Simulation summary

Formula  Space group  Case  Theory  Remark  Result  experimental value
C5H5Br2N  Pca21  P = 1.5 GPa  rVV10  without LO-TO splitting  ω_max(Γ) 3145 cm⁻¹  -
In2GaTeSe2  Cm  -2% uniaxial strain along [100]  HSE06+D3  -  computed direct band gap 1.294 eV  -
Ni4In3Sn3Sb2  R3m  -  r2SCAN  -  volume per atom 20 Å^3/atom  -
MnFeSn  Pnma  -2.4% biaxial strain in the (001) plane  PBEsol  -  mean density of states in a window of roughly ±0.4 eV centred on EF 0.811 states/eV per atom; spin polarization near the Fermi level -34.73 %; maximum local spin moment 2.650 μB; strain energy 13.90 meV/atom; average of the two in-plane principal stresses (tension taken as positive) -6.586 GPa  -
LiScBi2O6  R3  -  SevenNet-0 (machine-learned potential)  -  softest optical mode frequency at q = 0 (negative if unstable) 100.4 cm⁻¹  -
InSbSe3  Cc  -  PBEsol  -  E_f -0.3 eV atom⁻¹  -
Al2GaP2As  I4mm  biaxial ε∥ = +1.5%, (110) plane  r2SCAN  -  mean density of states in a window of roughly ±0.2 eV centred on EF 0.395 states/eV per atom; strain energy 4.354 meV/atom; average of the two in-plane principal stresses (tension taken as positive) 2.687 GPa  -
RbCl2  I4/mmm  biaxial ε∥ = +3%, (110) plane  r2SCAN  -  strain energy 4.402 meV/atom; average of the two in-plane principal stresses (tension taken as positive) 0.608 GPa  -
ZrVMo2N4  P3m1  -  PET-MAD-S 1.6 (machine-learned potential)  -  stiffness matrix element C44 235.2 GPa; νH 0.244; aggregate compressional wave velocity VP 8.070 km s⁻¹; polycrystalline transverse sound velocity 4.699 km s⁻¹; Debye temperature derived from elastic moduli 714.6 K  -
Al3W3Mo2  Cmm2  -  r2SCAN  -  volume per atom 16 Å^3/atom  -
SnPt2S3Se3  P3m1  (0001) biaxial strain, ε∥ = -2.4%, ε⊥ = 0  rVV10  -  computed direct band gap 0.787 eV  -
Nb8Sn3AuC4  Imm2  P = 1.5 GPa  r2SCAN  -  cell length a 3.213 angstrom; b 27.87 angstrom; lattice parameter c 5.551 angstrom; ρ 8.982 g/cm³; avg. NN distance rNN 2.374 angstrom; shortest C–neighbor distance in the first coordination shell 2.167 angstrom  -
In5AuAlN7  R3m  -  r2SCAN  -  mean density of states in a window of roughly ±0.4 eV centred on EF 0.203 states/eV per atom  -
Sb2Ga2SSe5  P-3m1  -0.5% axial strain in the [11-20] direction  rev-vdW-DF2  -  mean density of states in a window of roughly ±0.2 eV centred on EF 0.178 states/eV per atom; strain energy 0.145 meV/atom; σ (uniaxial, tension positive) -0.378 GPa  -
Ba2VO3H  Immm  -  HSE06  -  computed bandgap energy 3.0 eV  -
Ta2W3Nb2  R-3m  -  PBEsol  -  softest optical mode frequency at q = 0 (negative if unstable) 125.1 cm⁻¹  -
Au2Pb5  R-3m  P = 0.5 GPa  PBEsol  -  mean density of states in a window of roughly ±0.2 eV centred on EF 0.518 states/eV per atom  -
Co3PdNi2  P2/m  -  r2SCAN+rVV10  -  E_f 0.0 eV atom⁻¹  -
NbMoSe4  P-3m1  -  rev-vdW-DF2  -  volume per atom 21 Å^3/atom  -
YGaI2Cl2  P-1  +2% biaxial strain in the (001) plane  r2SCAN+rVV10  -  volume per atom 36 Å^3/atom  -
Mn2RuGa3  P4/mmm  -  LDA  doubtful: it includes the strain energy of another functional's geometry  E_f 0.0 eV atom⁻¹  -
p-chloranil (C6Cl4O2)  -  -  SCAN0  -  computed direct band gap 3.506 eV  -
Sc4In3N7  I4/mmm  I4/mmm order with 38% unlike pairs  vdW-DF-C09  doubtful: it includes the strain energy of another functional's geometry  E_f -1.4 eV atom⁻¹  -
Mg4La4N4SO3  Cm  biaxial ε∥ = +3%, (001) plane  HSE06  -  volume per atom 18 Å^3/atom  -
Sr2BiSbO4BrCl  Pm  at 2 GPa  HSE06  -  computed bandgap energy 4.5 eV  -
SrTa4O11  P6322  +1% uniaxial strain along [1-100]  r2SCAN  -  cell length a 6.309 angstrom; lattice parameter c 12.37 angstrom; ρ 7.764 g/cm³; avg. NN distance rNN 2.009 angstrom; shortest Sr–neighbor distance in the first coordination shell 2.522 angstrom; longest Sr bond length in the first coordination shell 2.672 angstrom  unstrained SrTa4O11 (P6322): a = 6.254, c = 12.332 Å (295 K, diffraction)
Mn2PdNi3  P2/m  -  PBEsol  -  ⟨d⟩ from the Mn site to its 12 NNs 2.587 angstrom  -
TaMo2Te6  P-6m2  -  r2SCAN  -  mean density of states in a window of roughly ±0.2 eV centred on EF 0.300 states/eV per atom  -
Pd3AgSn2Sb6  R-3  -  BEEF-vdW  -  mean density of states in a window of roughly ±0.4 eV centred on EF 0.546 states/eV per atom  -
Y6CuAuAl4  I4/mmm  -  PBEsol  -  stiffness matrix element C33 85.10 GPa; stiffness matrix element C44 54.88 GPa; νH 0.308; aggregate compressional wave velocity VP 4.509 km s⁻¹; polycrystalline transverse sound velocity 2.376 km s⁻¹; Debye temperature derived from elastic moduli 280.7 K  -
Ti2SnSe6  P-31m  at 0.5 GPa  r2SCAN+D3(BJ)  -  ΔV/V0 -1.549 %  -
CaB2Se4  Cccm  on the lattice of CaB2S4  HSE06  -  conduction-band effective mass 0.39 mₑ  -